First-principles data

crystal & space group & case & functional & result & observed \\
\hline
zinc-blende cadmium sulphide & F-43m & -1% uniaxial strain along [001] & GGA-PBEsol & volume 25 Å³ per atom & unstrained CdS (F-43m): volume = 24.81 Å³/atom (diffraction) \\
ordered V3Sn0.5Ge0.5 & Pm-3 & - & TM & density of states within about 0.4 eV of the Fermi level 1.308 states/eV per atom; energy of mixing from V3Sn and V3Ge in the Pm-3n structure 22.84 meV/atom & - \\
Cu4PtAl5 & P4/mmm & - & GGA-PBEsol & formation energy -0.3 eV per atom & - \\
ordered Sr0.5Ca0.5O & R-3m & - & r²SCAN & lowest optical phonon at the zone centre (negative if imaginary) 142.1 cm⁻¹; mean lattice thermal conductivity at 300 K 9.022 W/(m K); lattice thermal conductivity across the c axis at 300 K 9.206 W/(m K); lattice thermal conductivity along the c axis at 300 K 8.654 W/(m K); mean lattice thermal conductivity at 300 K with a single isotope of each element 9.093 W/(m K) & - \\